Within LDA+SOC, IrPdO4 in Cmmm ((001) biaxial strain, ε∥ = +2.25%, ε⊥ = 0) is found to have a calculated band gap of 0.00 eV.
MoInOCl4 in C2 was studied in rVV10, where its maximum spin magnetic moment on a single atom equals 0.447 μB.
SrIr5 in P6/mmm was studied in PET-OMat-S (machine-learned potential), where its bulk modulus B equals 181 GPa.
CdHgZn2Te4 in I-4 was studied in PET-OMAD-S (machine-learned potential), where its modulus of rigidity (Hill average) equals 17.26 GPa, its VRH Young's modulus equals 45.77 GPa, its C11 equals 58.27 GPa, its C12 equals 37.22 GPa, its C13 equals 36.61 GPa and its C33 equals 56.48 GPa.
Within optB88-vdW, NbPt3 in P4/mmm is found to have an E_form of -0.46 eV/atom.
NiHgF6 in R-3 was studied in r2SCAN (remark: doubtful: two programs disagree under PBEsol), where its mh* (harmonic average over directions) equals 3.654 m_0.
scandium(III) selenide in P21/m was studied in r2SCAN, where its mass density equals 4.385 g/cm³, its mean nearest-neighbour (NN) spacing equals 2.643 Å, its a-axis length equals 6.727 Å, its b equals 3.865 Å, its unit-cell parameter c equals 9.746 Å and its lattice angle β of the conventional cell equals 102.3 degrees. Experimentally, Sc2Se3 (Sc2S3 type, orthorhombic, Fddd) has a density of 4.55 g/cm³ (298 K).
Within HSE12s, Pb3In2O5Se in P4/mmm is found to have a calculated band gap of 0.69 eV.
KGaSi in P63/mmc was studied in HSE06, where its calculated minimum vertical band gap equals 1.041 eV and its mh* (harmonic average over directions) equals 0.179 m_0.
Within TPSSh, HfSi2C3 in Pmm2 is found to have a calculated band gap of 0.83 eV.
CaMgAg4 in F-43m was studied in MACE-MPA-0 (machine-learned potential), where its bulk modulus B equals 56 GPa.
Mg2Ni4AsP3 in Amm2 was studied in rev-vdW-DF2, where its density of electronic states g(E) within roughly 0.2 eV on either side of the Fermi level equals 0.439 states/eV per atom.
Within PET-OMat-S (machine-learned potential), InCu3S2 in C2/m is found to have a V/N of 18.1 Å^3/atom.
Within HSE06, D022 Pd3In (under 7.5 GPa) is found to have a V/N of 15.3 Å^3/atom.
wurtzite magnesium selenide was studied in HSE06, where its V/N equals 26.4 Å^3/atom.
CaMg3H4N4 in P2 was studied in SOGGA (remark: doubtful), where its mh* (harmonic average over directions) equals 1.657 m_0.
Within LDA, MgCd3Hg2Se2Te4 in P1 (remark: doubtful: the gap is so narrow that the bands may be inverted) is found to have a mh* (harmonic average over directions) of 0.076 m_0.
ZrSn2O6 in P-31m was studied in GW (G0W0@r2SCAN), where its calculated band gap equals 5.15 eV.
Within r2SCAN+D3(BJ), In2GaAl3Se3S3 in P31m is found to have a V/N of 24.7 Å^3/atom.
Within rVV10, germanium(II) oxide in Imm2 (under 1 GPa) is found to have a calculated band gap of 1.87 eV.
YRh2GaBC in Fmm2 was studied in HSE06, where its calculated band gap equals 0.00 eV.
Within PET-OMat-S (machine-learned potential), cubic lutetium dihydride (sheared by +1.5% between the [001] and [110] axes) (remark: without LO-TO splitting) is found to have a highest Γ-point phonon frequency of 1186 cm^-1. Measurements on unstrained LuH2 (Fm-3m) find a highest zone-centre phonon of 1200 cm⁻¹ (powder, Raman spectroscopy).
Within PBEsol, Be5SSe4 in R3m is found to have an electron effective mass m* of 0.35 m_0.
diyttrium carbide electride in R-3m (+0.8% equibiaxial strain in (0001)) was studied in LDA, where its density of electronic states g(E) within roughly 0.2 eV on either side of the Fermi level equals 0.950 states/eV per atom, its average Fermi velocity equals 2.286 10⁵ m/s, its energy difference ΔE with respect to the unstrained lattice equals 1.739 meV atom⁻¹ and its mean in-plane stress (negative in compression) equals 1.527 GPa.
Ta3V2 in Fmmm was studied in PET-MAD-S 1.6 (machine-learned potential), where its V/N equals 16.4 Å^3/atom.
Within r2SCAN, GaAl5Sb3As3 in P3m1 (remark: doubtful) is found to have a phonon thermal conductivity along the c-axis at 300 K of 19.92 W m-1 K-1.
LaYCuZn in F-43m was studied in mBEEF, where its E_form equals -0.28 eV/atom.
Mg3ZnO4 in Cmmm (+1% equibiaxial strain in (001)) was studied in evGW@r2SCAN, where its calculated band gap equals 6.74 eV.
Within HSEsol, MnIrPtAu in Pmmm is found to have a calculated band gap of 0.00 eV.
Within evGW0@r2SCAN, magnesium orthosilicate in P-3m1 (+1.5% equibiaxial strain in (0001)) is found to have a calculated band gap of 7.91 eV. Measurements on unstrained Mg2SiO4 (forsterite, Pnma) find a band gap of 8.8 eV (298 K, approximate value).
MgZnO2 in P-3m1 (under uniaxial strain of -0.5% in the [0001] direction) was studied in HSE06, where its calculated minimum vertical band gap equals 3.752 eV. In experiments on MgZnO2 (alloy, P63mc), the band gap is 4.5 eV (film).
LaHI2 in P63/mmc was studied in HSE06+D3(BJ), where its calculated minimum vertical band gap equals 3.940 eV and its mh* (harmonic average over directions) equals 2.041 m_0.